| Compound | Space group | System | experiment | Functional | Remark | Result |
|---|---|---|---|---|---|---|
| K₆Si₂O₇ | P2₁/c | substitutional F on the O site (site 3 of 4), substitution level 1/14 | - | PBE+D3(BJ) | - | calculated largest gap near EF 3.004 eV; calculated energy of the lowest unoccupied state relative to the highest occupied state 0.000 eV |
| Ta₂AsP | Imm2 | - | - | PET-OMat-S (machine-learned potential) | without LO-TO splitting | maximum zone-center phonon frequency (no LO-TO splitting) 377 1/cm |
| InGa₂PAs₂ | Cm | - | - | PET-OMAD-S (machine-learned potential) | - | mean atomic volume 24 Å³/atom |
| aluminum selenide Al₂Se₃ | Cc | (010) facet, 6.7 Å thick film | bulk Al2Se3 (Cc): band gap = 3.1 eV | DFT-LDA | - | calculated energy gap 2.0 eV |
| CoNiGeSi(110) surface | Pmm2 | 6.7 Å thick film | - | DFT (PBEsol) | - | average nearest-neighbor distance 2.320 angstrom; slab thickness d between the centres of the outermost atoms 4.665 angstrom; shortest interatomic distance 2.282 angstrom |
| thallium aluminum indium selenide Tl₂AlInSe₄ | I4̄2m | - | - | DFT (PBEsol) | - | D_calc 6.881 g cm⁻³; average nearest-neighbor distance 2.667 angstrom; unit cell dimension a 7.976 angstrom; unit-cell edge length c 6.573 angstrom; average distance from In to its 4 nearest neighbors 2.607 angstrom; average distance from Al to its 4 nearest neighbors 2.432 angstrom |
| α-PbO | - | - | volume = 19.83 Å³/atom (295 K, diffraction) | DFT-LDA | - | mean atomic volume 19 Å³/atom |
| cesium palladium iodide Cs₂PdI₆ | I4/mmm | (100) facet, 9.2 Å thick film | - | HSE06@PBE | - | calculated minimum direct band gap 1.773 eV |
| indium gallium selenide InGaSe₂ | R3m | - | - | PBE+D3(BJ) | - | unit cell dimension a 3.897 angstrom; unit-cell edge length c 24.46 angstrom; D_calc 5.303 g cm⁻³; average nearest-neighbor distance 2.572 angstrom; average interlayer distance d 8.154 angstrom |
| SnSi₂Ge₃ | Cm | neutral Si-on-Ge antisite defect (next to 1 Ge, 1 Si and 2 Sn), 36-atom host supercell, chemical potentials taken from the elemental phases | - | PW91 | doubtful: it includes the strain energy of another functional's geometry | defect formation enthalpy ΔHf 0.0 eV |
| BiCl₂F | P4/mmm | - | - | PET-MAD-S 1.6 (machine-learned potential) | - | mean atomic volume 33 Å³/atom |
| yttrium scandium tantalum oxide YScTa₂O₈ | P2 | - | - | DFT (PBE) | - | harmonic average of the effective mass of holes over crystal directions 2.642 mₑ |
| titanium nitride TiN | - | (110) facet, 6.0 Å thick film | - | DFT (PBEsol) | doubtful: the k-mesh, or the interpolation on it, may be too coarse | D(E) averaged from about 0.2 eV below to about 0.2 eV above EF 0.543 states/eV per atom |
| tungsten molybdenum oxide WMoO₆ | Pmn2₁ | sheet, 1 ML | - | r2SCAN+rVV10 | - | harmonic average of the effective mass of holes over crystal directions 1.154 mₑ |
| Sn₂PbS₂Se | Cmcm | - | - | DFT (PBE) | doubtful: the cell and its end members may not have kept one structure | mixing enthalpy with respect to I4/mmm Pb₃S₂Se and I4/mmm Sn₃S₂Se -0.415 meV/atom |
| platinum palladium silicide PtPdSi₂ | P4mm | substitutional Ge on the Si site (next to 4 Pd and 2 Pt), substitution level 1/16 | - | r2SCAN meta-GGA | doubtful: it includes the strain energy of another functional's geometry | ΔE_sub 0.4 eV |
| Mg₅CdSe₄S₂ | Cm | - | - | r2SCAN meta-GGA | - | CBM effective mass 0.23 mₑ |
| hafnium sulfide HfS₃ | P2₁/m | sheet, thickness of 2 layers | - | PBE+D3(BJ) | - | cleaving energy 0.4 J m⁻² |
| ScGe | Cmcm | (010) surface, 5.1 Å film | - | PET-OMAD-S (machine-learned potential) | - | surface formation energy 1.1 J m⁻² |
| scandium indium nitride ScInN₂ | P4/nmm | - | - | DFT (PBEsol) | - | unit cell dimension a 3.228 angstrom; unit-cell edge length c 9.139 angstrom |
| ZrSiC₂(112̄0) surface | R3m | 9.9 Å thick film | - | DFT (PBEsol) | - | E_vac − E_CBM 2.9 eV |
| B1 ZnO(110) surface | - | 7.7 Å thick film | ZnO (P63mc): work function = 4.45 eV (bulk, approximate) | BLYP | - | workfunction 4.9 eV |
| barium strontium sulfide Ba₃SrS₄ | Pm3̄m | - | - | HSE06 hybrid DFT | - | calculated largest gap near EF 3.144 eV; calculated energy of the lowest unoccupied state relative to the highest occupied state 3.144 eV |
| SnSiC₂ | P4̄m2 | - | - | r2SCAN meta-GGA | - | max. Γ phonon freq. (computed cell) 729.9 1/cm; mixing enthalpy with respect to F4̄3m SnC and F4̄3m SiC 116.3 meV/atom |